AM05 run on In4AlP5 (Imm2), at 4 GPa finished: direction-averaged hole mass mh (harmonic mean) = 0.207 m_0
MACE-MPA-0 (machine-learned potential) run on Fe3AlH (Pm-3m), uniaxial [110] strain of -0.8% finished: E_strain = 0.489 meV atom⁻¹, uniaxial stress (tension positive) = -2.026 GPa
r2SCAN run on ZnAl (Fd-3m), fixed LiAl cell finished: computed band-gap energy = 0.00 eV
PET-OMat-S (machine-learned potential) run on Cd5HgS5Se (P31m) finished: isotropic shear modulus μ (Hill approximation) = 16.44 GPa, Young's modulus E in the Hill approximation = 44.50 GPa, elastic stiffness constant C11 = 73.57 GPa, elastic stiffness constant C12 = 42.51 GPa, elastic stiffness constant C13 = 35.13 GPa, elastic stiffness constant C33 = 83.32 GPa
PBE+D3(BJ) run on SnPtS4 (C2/m) finished: length of lattice vector a = 12.48 Å, b = 3.615 Å, c-axis lattice parameter = 6.256 Å, mass density = 5.984 g/cm^3, average distance from each atom to its closest neighbor = 2.427 Å, conventional-cell β = 119.6 °
PBEsol run on Al3P2As (I-4m2) (remark: doubtful: it includes the strain energy of another functional's geometry) finished: enthalpy of formation = -0.52 eV/atom
r²SCAN+D3(BJ) run on Mg2SnSe6S, sheet finished: computed minimum direct energy gap = 1.832 eV
HSE06 run on GaAl4BN6 (P3m1) finished: computed band-gap energy = 4.77 eV
PBE+D3(BJ) run on CuGaCl4 (P2/m) finished: bulk modulus = 24 GPa
PBE run on HfTiS4 (I-4m2), +0.5% biaxial strain in the (100) plane finished: E_strain = 0.372 meV atom⁻¹, ⟨σ∥⟩ (tension positive) = 0.531 GPa
WC run on Mn6ZnInC2 (P4/mmm) finished: net magnetization = 0.97 μB/atom
r2SCAN run on cubic perovskite BaNbO3 finished: mean atomic volume = 13.8 Å³/atom [observed: volume 13.18 Å³/atom (diffraction)]
MACE-MPA-0 (machine-learned potential) run on MgSiO3 (R32) (remark: without LO-TO splitting) finished: ω_max(Γ) = 810 cm⁻¹ [observed: MgSiO3 (R-3): highest zone-centre phonon 802 cm⁻¹ (powder, 293 K, Raman spectroscopy)]
PBEsol run on NbMo (Pm-3m) finished: mass density = 9.618 g/cm^3, average distance from each atom to its closest neighbor = 2.767 Å, length of lattice vector a = 3.195 Å, shortest interatomic distance involving Mo = 2.767 Å
PBEsol run on HfZr3O8 (Pmm2), under biaxial strain of +1.6% in the (100) plane finished: direction-averaged hole mass mh (harmonic mean) = 1.210 m_0, E_strain = 4.662 meV atom⁻¹, ⟨σ∥⟩ (tension positive) = 4.361 GPa
PBEsol run on GaAs finished: isotropic shear modulus μ (Hill approximation) = 43.18 GPa, Young's modulus E in the Hill approximation = 107.3 GPa, elastic stiffness constant C11 = 109.4 GPa, elastic stiffness constant C12 = 49.26 GPa, elastic stiffness constant C44 = 55.00 GPa [observed: shear modulus 46.6 GPa, Young's modulus 117 GPa, C11 118.8 GPa (single crystal, 298 K, adiabatic), C12 53.8 GPa (zinc blende, 300 K), C44 59.44 GPa (zincblende, single crystal, 298 K, adiabatic)]